Calculated properties

We ran DFT-LDA on ordered Hg0.5Zn0.5Se0.5Te0.5 (R3m) (+2% strain applied along the [11-20] axis) and found that its energy relative to the unstrained structure is 1.779 meV atom⁻¹ and its longitudinal stress in uniaxial tension (+) or compression (−) is 1.086 GPa. When TiVHg (I4mm) is calculated with DFT (PBEsol), the E_f is 0.08 eV per atom. When ordered NaTa0.5Nb0.5O3 (R3) is calculated with DFT (PBE) (remark: without LO-TO splitting), the highest-frequency Γ mode without LO–TO splitting is 897 cm-1. We ran DFT (PBE) on ordered Cd0.5Zn0.5S (P-4m2) and found that its lowest q = 0 optical phonon frequency ν_opt (minus sign if imaginary) is 69.88 cm-1, its mean high-frequency relative permittivity is 6.117 and its long-wavelength refractive index n∞ averaged over polarisation directions is 2.473. When L12 PtFe3 (Pm-3m) is calculated with DFT (PBEsol), the density of states N(E) averaged over approximately EF ± 0.2 eV is 1.096 states/eV per atom, the ⟨vF⟩ is 3.157 10⁵ m/s, the spin polarization ratio near the Fermi energy is -63.61 % and the highest spin moment of any atom is 2.785 μ_B. Experimentally, it has an ordered moment of 2.7 μB (ordered fcc, for Fe). We ran SevenNet-0 (machine-learned potential) on Sn3Ge8Si3 (Cm) (remark: without LO-TO splitting) and found that its highest-frequency Γ mode without LO–TO splitting is 384 cm-1. When ordered In0.75Ga0.25Te (P3m1) is calculated with PBE+D3(BJ), the calculated density is 5.702 g cm⁻³, the mean NN distance is 2.752 angstrom, the unit-cell edge length a is 4.237 angstrom, the c is 17.32 angstrom and the ⟨dNN⟩ (Te site, 3-fold coordination) is 2.810 angstrom. We ran r2SCAN meta-GGA on MgVPBr (Pmm2) (remark: doubtful: it includes the strain energy of another functional's geometry) and found that its E_f is -0.60 eV per atom. When WMoS4 (P-6m2) is calculated with MS2, the computed bandgap energy is 0.93 eV. Experimentally, WMoS4 (alloy, P63/mmc) has a band gap of 1.4 eV (photoluminescence at ambient conditions). We ran PET-OMAD-S+D3(BJ) (machine-learned potential) on LuTaO4 (lutetium orthotantalate) (P-4m2) (pressurized to 10 GPa) and found that its lowest q = 0 optical phonon frequency ν_opt (minus sign if imaginary) is 102.2 cm-1. We ran DFT (PBEsol) on MnHg2Ga2 (Fmmm) (ε_biax = -3.6% in the (001) plane, all other strains zero) (remark: not the ground state) and found that its computed bandgap energy is 0.00 eV. We ran HSE06@PBE on ordered K0.8Na0.2Cl (C2/m) (under biaxial strain of -2% in the (001) plane) and found that its computed bandgap energy is 6.34 eV. When thortveitite-type Cd2As2O7 (C2/m) (+0.75% biaxial strain in the (001) plane) is calculated with DFT (PBE), the computed bandgap energy is 1.54 eV. We ran PBE+D3(BJ) on CrI2 (chromium diiodide) (P21) (-3% uniaxial deformation along [100], cell otherwise fixed) and found that its net magnetization is 0.00 μ_B/atom. When WO3 (Pm-3m) (-3% uniaxial strain along [110]) is calculated with DFT (PBE) (remark: doubtful), the conduction-band effective mass is 0.24 m0. As measured, unstrained WO3 (P21/c) has an electron mass of 0.9 m_e (298 K, approximate value). When a two-dimensional crystal of ordered Hf0.5Ti0.5S2 (in-plane εxx = εyy = +3%) is calculated with DFT (PBE), the E_vac − E_CBM is 5.66 eV. When MnFeNi4Pt2 (P-4m2) is calculated with r2SCAN meta-GGA, the net magnetization is 1.34 μ_B/atom. We ran DFT (PBEsol) on Pt3Hg (Pm-3m) (under biaxial strain of +0.8% in the (111) plane) (remark: without LO-TO splitting) and found that its highest-frequency Γ mode without LO–TO splitting is 176 cm-1. When MgMnTe2 (P-4m2) (+2.4% uniaxial deformation along [001], cell otherwise fixed) is calculated with r2SCAN meta-GGA, the net magnetization is 0.00 μ_B/atom. We ran DFT (PBEsol) on ZnVO3 (Cmcm) and found that its highest spin moment of any atom is 0.994 μ_B. When Mo2Ti2CN3 (Pmm2) is calculated with DFT (PBE), the density of states N(E) averaged over approximately EF ± 0.2 eV is 0.568 states/eV per atom. We ran DFT (PBEsol) on LiInTe2 (P3m1) (remark: doubtful) and found that its single-crystal elastic constant C44 is 5.79 GPa, its isotropic Poisson ratio (VRH) is 0.358, its longitudinal sound velocity vl (polycrystalline) is 2.663 km/s, its polycrystalline shear wave velocity is 1.253 km/s and its Debye temperature ΘD from the average sound velocity is 132.3 K. When ordered Si0.5Ge0.5 (Pmna) (ε_biax = -3% in the (001) plane, all other strains zero) is calculated with GFN1-xTB (tight binding) (remark: without LO-TO splitting), the highest-frequency Γ mode without LO–TO splitting is 487 cm-1. Measurements on Si0.5Ge0.5 (diamond-type random alloy, Fd-3m) find a highest zone-centre phonon of 490 cm⁻¹ (film, 300 K, Raman scattering). When CuAl5 (P-3m1) (on the lattice of TiAl5) is calculated with DFT-LDA, the density of states N(E) averaged over approximately EF ± 0.4 eV is 0.373 states/eV per atom.